GGA-PBEsol predicts that ScAl3N4 in P3m1 has a calculated min. direct gap of 2.989 eV.
PBE+D4 predicts that lithium hexafluorophosphate in R-3 (+3% biaxial strain parallel to (0001), zero out-of-plane strain) has a calculated min. direct gap of 7.537 eV.
PBE0@PBE gives TaNbO5 in P2/m a calculated min. direct gap of 5.265 eV.
Experimentally, WSSe (alloy, P63/mmc) has an optical gap of 1.77 eV (1 layer, micro-photoluminescence peak). LDA predicts that WSSe in P-6m2 (+1% biaxial strain parallel to (0001)) has a calculated min. direct gap of 0.884 eV.
As measured, Al0.5In0.5N (alloy, wurtzite, P63mc) has an optical gap of 2.56 eV (film, sputtered on sapphire, degenerate n-type 10^20-10^21 cm-3, Burstein-Moss shifted). HSE06@PBE gives InAlN2 in P3m1 (+1.5% uniaxial deformation along [0001]) a calculated min. direct gap of 1.945 eV.
GGA-PBEsol predicts that rock-salt MgS in Fm-3m (at 5 GPa) has a calculated min. direct gap of 4.192 eV.
HSE06@PBE predicts that GeSiN2O in P21 has a calculated min. direct gap of 5.174 eV.
mBJ predicts that CsRbCd2F6 in Fm-3m (-1% uniaxial deformation along [111]) has a calculated min. direct gap of 6.283 eV.
As measured, unstrained Ga2O3 (α (corundum), R-3c) has a smallest direct gap of 5.3 eV. HSE06@PBE gives α-Ga2O3 in R-3c (+1.5% shear strain between [0001] and [1-100]) a calculated min. direct gap of 4.595 eV.
HSE06@PBE gives Zn4S3Se in P3m1 (+2.4% shear, axes [0001] and [1-100]) a calculated min. direct gap of 2.465 eV.
r2SCAN0 gives Ge4Bi3SbTe10 in Pm (remark: doubtful) a calculated min. direct gap of 1.595 eV.
PBE0@PBE gives Li2TaNbO6 in Fm-3m a calculated min. direct gap of 4.511 eV.
When unstrained KLaTiO4 (P4/nmm) is measured, the band gap is 4.09 eV (powder). HSE gives Ruddlesden–Popper KLaTiO4 (+1.6% biaxial strain parallel to (001), zero out-of-plane strain) a calculated min. direct gap of 4.154 eV.
HSE06@PBE gives GeSiC2 in P3m1 a calculated min. direct gap of 4.149 eV.
LDA gives WMo3Te8 in Pmm2 (+3% shear, axes [010] and [001]) a calculated min. direct gap of 0.740 eV.
PBE0@PBE predicts that ZrWO5 in Pm (+2% biaxial strain in the (001) plane) has a calculated min. direct gap of 3.338 eV.
GW (G0W0 from LDA) predicts that YSeH in P-6m2 (+1.5% biaxial strain parallel to (0001), zero out-of-plane strain) has a calculated min. direct gap of 2.850 eV.
HSE06@PBE gives rubidium auride in Pm-3m (+0.75% biaxial strain parallel to (001)) a calculated min. direct gap of 2.045 eV.
PBE0 gives Na3AgO3 in P42/mnm (constrained to the Na3CuO3 lattice) a calculated min. direct gap of 3.969 eV.
HSE06@PBE predicts that K2ClI in Amm2 has a calculated min. direct gap of 4.932 eV.
PBE0 gives Ba3ZrTi2O9 in P4/mmm a calculated min. direct gap of 4.017 eV.
GW (G0W0 from PBE) predicts that CuPt-ordered GaAlAs2 (P = 0.5 GPa) has a calculated min. direct gap of 1.530 eV.
Experimentally, unstrained SnS2 (CdI2 type (C6), P-3m1) has a smallest direct gap of 2.88 eV (direct transition, optical absorption). GW (G0W0 from PBE) predicts that 2H-tin disulfide (-3% uniaxial deformation along [11-20]) has a calculated min. direct gap of 2.566 eV.
PBE+D3(BJ) predicts that mercuric fluoride in P42/mnm (remark: doubtful) has a calculated min. direct gap of 1.693 eV.